r2SCAN+rVV10+SOC gives Nb₃Se₂Te₄ (P3m1) (at 1 GPa) an atomic volume of 25.5 Å3/atom.
GGA-PBEsol gives scheelite-type ScVO4 (I41/a) (+1.5% biaxial strain in the (001) plane) an atomic volume of 10.4 Å3/atom. In experiments on unstrained ScVO4 (I41/amd), the volume is 11.72 Å³/atom (diffraction).
HSE06 hybrid DFT gives HfMo3C4 (Cmmm) an atomic volume of 10.6 Å3/atom.
BLYP gives MoPtCu (P-6m2) an atomic volume of 15.0 Å3/atom.
r2SCAN meta-GGA gives Ag4Cl3Br (I-42m) (-1.5% uniaxial strain along [001]) an atomic volume of 27.7 Å3/atom.
r2SCAN+rVV10 predicts that Hf₆TeSe₃ (Amm2) has an atomic volume of 22.2 Å3/atom.
GGA-PBEsol gives BeZn₄S₄Se (R3m) an atomic volume of 18.8 Å3/atom.
TM predicts that Sn₂PAs (R3m) has an atomic volume of 31.2 Å3/atom.